Benchmark for C11H13ClN2O (P-1)

Volume. Experiment gives 9.93 Å³/atom (296 K, diffraction). Calculations give 9.4 Å³/atom with r²SCAN+D3(BJ), 9.3 Å³/atom with r²SCAN+rVV10, 9.441 Å³/atom with rVV10, 9.591 Å³/atom with HSE06+D3 and 9.482 Å³/atom with r²SCAN+D4.